DFT results

compound & symmetry & system & method & remark & result & experiment \\
\hline
TiMo$_{2}$SiC$_{4}$ & #156 & - & PBEsol & - & average DOS within approximately ±0.2 eV of the Fermi level 0.246 states/eV per atom; Voigt–Reuss–Hill shear modulus 54.37 GPa; Young's modulus E in the Hill approximation 150.1 GPa; second-order elastic constant C$_{11}$ 298.7 GPa; second-order elastic constant C$_{12}$ 192.2 GPa; second-order elastic constant C$_{13}$ 176.6 GPa & - \\
Hf$_{2}$CN$_{4}$ & #164 & +1% uniaxial strain along [0001] & PBEsol & - & strain energy E$_{s}$ 0.958 meV/atom; tension-positive uniaxial stress 2.700 GPa & - \\
In$_{2}$AlNP$_{2}$ & #156 & - & r2SCAN & - & lowest ω$_{opt}$(Γ) (< 0 if imaginary) 49.29 cm^-1 & - \\
W$_{3}$N$_{2}$ & #167 & - & MACE-MPA-0 (machine-learned potential) & doubtful: it relaxed to a cell whose proportions differ from the given one's by over 8% & E$_{form}$ -0.16 eV/atom & - \\
rock-salt strontium oxide & #225 & +2.25% uniaxial strain along [001] & HSE06+BSE & - & binding energy E$_{bind}$ of the lowest momentum-direct exciton 0.434 eV; optical gap (lowest bright exciton) 4.379 eV; n(589 nm) with excitonic effects 2.072 & unstrained SrO (Fm-3m): refractive index = 1.87 (average index) \\
ordered Sr$_{0.5}$Ca$_{0.5}$O & #129 & 4 + 4 superlattice & r2SCAN & - & E$_{form}$ -3.10 eV/atom & - \\
Ta$_{4}$WN$_{5}$ & #187 & - & r2SCAN & - & ρ 15.24 g/cm³; mean nearest-neighbor separation 2.211 angstrom; unit cell dimension a 2.927 angstrom; length of lattice vector c 14.35 angstrom; mean W-site bond distance (CN = 6) 2.192 angstrom & - \\
normal spinel magnesium orthostannate & #227 & - & SOGGA11 & - & average volume per atom 11.6 Å3/atom & - \\
RbCuSe & P-6m2 & - & SevenNet-l3i5 (machine-learned potential) & - & Voigt–Reuss–Hill shear modulus 17.93 GPa; Young's modulus E in the Hill approximation 45.88 GPa; second-order elastic constant C$_{11}$ 86.57 GPa; second-order elastic constant C$_{12}$ 37.43 GPa; second-order elastic constant C$_{13}$ 11.56 GPa; second-order elastic constant C$_{33}$ 44.79 GPa & - \\
W$_{6}$MoSn & #200 & - & PBEsol & without LO-TO splitting & highest Γ-point phonon frequency 235 cm^-1 & - \\
NbRhPtAg & #119 & - & PBEsol & - & bulk resistivity at room temperature 9.9 μΩ-cm & - \\
YAu$_{3}$B$_{2}$ & #191 & - & r2SCAN+SOC & - & E$_{form}$ 0.11 eV/atom & - \\
CsRb2GaF6 & P-1 & - & r2SCAN & - & E$_{form}$ -3.02 eV/atom & - \\
ScNi2B2 & C2/c & - & HSE06 & doubtful: it includes the strain energy of another functional's geometry & E$_{form}$ -0.56 eV/atom & - \\
CaAg2Se4 & I41/a & - & HSE06 & doubtful: it includes the strain energy of another functional's geometry & E$_{form}$ -0.50 eV/atom & - \\
TiNb$_{2}$MoN$_{4}$ & #25 & - & PBEsol & without LO-TO splitting & highest Γ-point phonon frequency 673 cm^-1 & - \\
HfZr2TiN4 & Pmmm & - & LDA & - & average DOS within approximately ±0.2 eV of the Fermi level 0.354 states/eV per atom & - \\
Hg4STe3 & R3m & - & HSE06 & - & E$_{form}$ -0.24 eV/atom & - \\
α-As2Te3 & C2/m & - & LDA & doubtful: it includes the strain energy of another functional's geometry & E$_{form}$ 0.00 eV/atom & formation enthalpy = -9 kcal/mol (298 K) \\
KCsLiVTe4 & I-4, no. 82 & - & r2SCAN & - & ρ 3.894 g/cm³; mean nearest-neighbor separation 2.842 angstrom; unit cell dimension a 8.553 angstrom; length of lattice vector c 8.631 angstrom; mean Cs-site bond distance (CN = 4) 3.779 angstrom & - \\
Sr$_{3}$GaO & #221 & - & HSEsol & - & theoretical band-gap energy 0.00 eV & - \\
RbK2LaCl6 & R3 & - & PBEsol & - & theoretical direct gap E$_{g}$,dir 4.856 eV & - \\
Ti$_{2}$Sn$_{2}$O$_{7}$ & #12 & - & MACE-MPA-0 (machine-learned potential) & - & lowest ω$_{opt}$(Γ) (< 0 if imaginary) 94.99 cm^-1 & - \\
CoSn$_{2}$ (cobalt distannide) & #140 & +1.2% uniaxial strain along [100] & TM & - & average volume per atom 17.7 Å3/atom & unstrained CoSn2 (I4/mcm): volume = 18.42 Å³/atom (diffraction) \\
LiBiOSe & #129 & -0.75% biaxial strain in the (001) plane & r2SCAN & - & strain energy E$_{s}$ 0.991 meV/atom; average in-plane normal stress (+ tensile, − compressive) -1.207 GPa & - \\
In5N2PSbAs & Cm & - & PBEsol & - & unit cell dimension a 21.22 angstrom; b lattice parameter 3.907 angstrom; length of lattice vector c 5.633 angstrom; ρ 6.111 g/cm³; mean nearest-neighbor separation 2.351 angstrom; ∠(a, c) of the conventional cell 105.1 ° & - \\
Ag$_{2}$ZnSiS$_{2}$TeSe & #1 & - & LDA & doubtful: it includes the strain energy of another functional's geometry & enthalpy of mixing ΔH$_{mix}$ from the C2 end members Ag$_{2}$ZnSiS$_{2}$Te$_{2}$ and Ag$_{2}$ZnSiS$_{2}$Se$_{2}$ 3.195 meV/atom & - \\
AgCu$_{2}$AlO$_{4}$ & #121 & - & PBEsol & - & lowest ω$_{opt}$(Γ) (< 0 if imaginary) 64.29 cm^-1 & - \\
Cd$_{3}$SeS$_{2}$ & #36 & - & B3LYP & - & theoretical band-gap energy 2.23 eV & - \\
ZnAgCu & #156 & - & SevenNet-l3i5 (machine-learned potential) & without LO-TO splitting & highest Γ-point phonon frequency 210 cm^-1 & - \\
Fe$_{2}$BiSbO$_{8}$ & #71 & - & HSE06 & doubtful: two programs disagree under PBEsol & shortest bond length from Fe to its first coordination sphere 2.003 angstrom & - \\
Cs$_{2}$Zn$_{2}$AsSb & #187 & - & PBE0 & - & average volume per atom 34.1 Å3/atom & - \\